Formula & Symmetry & Case & Theory & Remark & Highest phonon wavenumber at q = 0 (without LO–TO splitting) [cm^-1] & experimental value \\
\hline
PbCd2SSe2 & Imm2, #44 & - & PET-OMat-S (machine-learned potential) & without LO-TO splitting & 225 & - \\
SrCaZr2O6 & P4/mmm, #123 & - & rigid-ion Morse (force field) & without LO-TO splitting & 950 & - \\
C7H10O5 & P21, #4 & at 0.5 GPa & rVV10 & without LO-TO splitting & 3164 & - \\
Fe3Co3Ni & I4mm, #107 & - & SevenNet-l3i5 (machine-learned potential) & doubtful: it relaxed to a cell whose proportions differ from the given one's by over 8%; without LO-TO splitting & 394 & - \\
rutile magnesium fluoride & - & -3% biaxial strain in the (001) plane, other dimensions held & r²SCAN & without LO-TO splitting & 584 & unstrained MgF2 (P42/mnm): highest zone-centre phonon 515 cm⁻¹ (polarized Raman scattering at room temperature) \\
Ca6Ga2O & Fm-3m & - & PBEsol & without LO-TO splitting & 319 & - \\
Cd3SnSe4 & I-42m & - & PET-OMat-S (machine-learned potential) & without LO-TO splitting & 162 & - \\
NiCu7 & I4/mmm & - & SG4 & without LO-TO splitting & 270 & - \\
Ta3Ni & Pm-3n & - & r²SCAN & without LO-TO splitting & 274 & - \\
ordered Si0.5Ge0.25Sn0.25 & Pmm2, #25 & +4.5% biaxial strain in the (001) plane & PBEsol & without LO-TO splitting & 400 & - \\
La2Mn2CSi2 & C2/m, #12 & - & PET-OMat-S (machine-learned potential) & without LO-TO splitting & 745 & - \\
LiCrSe2 & R-3m & - & PET-OMat-S (machine-learned potential) & without LO-TO splitting & 275 & - \\
cesium hexafluorogermanate & Fm-3m, #225 & - & PBEsol & without LO-TO splitting & 573 & highest zone-centre phonon 614 cm⁻¹ (powder, Raman) \\
MoCo5Si4 & P4/mmm, #123 & - & MACE-MPA-0 (machine-learned potential) & without LO-TO splitting & 421 & - \\
CsGeBiBr6 & P312, #149 & - & PET-OMAD-S (machine-learned potential) & without LO-TO splitting & 173 & - \\
BaMgSbH & P4/nmm, #129 & - & SevenNet-0 (machine-learned potential) & without LO-TO splitting & 781 & - \\
rocksalt indium arsenide & - & - & r²SCAN & without LO-TO splitting & 112 & InAs (F-43m): highest zone-centre phonon 215 cm⁻¹ (polycrystal, far-infrared reflectivity) \\
molybdenum phosphide & P63/mmc, #194 & -2% biaxial strain in the (0001) plane & LDA & without LO-TO splitting & 482 & unstrained MoP (P-6m2): highest zone-centre phonon 409 cm⁻¹ (single crystal, Raman at room temperature) \\
cotunnite (PbCl2) & Pnma & +0.75% shear strain between [010] and [100] & PBEsol & without LO-TO splitting & 219 & - \\
Sn2Si6C7Ge & R3m, #160 & - & PET-OMAD-S (machine-learned potential) & without LO-TO splitting & 867 & - \\
Ru7Ni & Fm-3m, #225 & - & PBEsol & without LO-TO splitting & 213 & - \\
AgPbI3 & Cmcm, #63 & - & AM05 & without LO-TO splitting & 122 & - \\
Mg3CdBeSeTe4 & Cm & - & r²SCAN & without LO-TO splitting & 443 & - \\
Pd6CdSb & P4/mmm & - & PET-OMAD-S (machine-learned potential) & without LO-TO splitting & 204 & - \\
MnAuPd & I4mm & - & PET-OMat-S (machine-learned potential) & not the ground state; without LO-TO splitting & 186 & - \\
Li2MgGeTe4 & I-4, #82 & - & WC & without LO-TO splitting & 350 & - \\
CoPt2Cu5 & I4/mmm & - & EAM (force field) & without LO-TO splitting & 283 & - \\
Fe4CoPdMn2 & I4/mmm, #139 & - & PET-OMat-S (machine-learned potential) & without LO-TO splitting & 251 & - \\
Ca2YSbO6 & Fm-3m, #225 & - & PBEsol & without LO-TO splitting & 846 & - \\
Mn2Pt3Ni2 & R3m, #160 & - & MACE-MPA-0 (machine-learned potential) & without LO-TO splitting & 244 & - \\
Ga2CS & P-4m2, #115 & - & PBEsol & without LO-TO splitting & 642 & - \\
Ta3Mo5 & Imm2, #44 & - & PET-OMAD-S (machine-learned potential) & without LO-TO splitting & 252 & - \\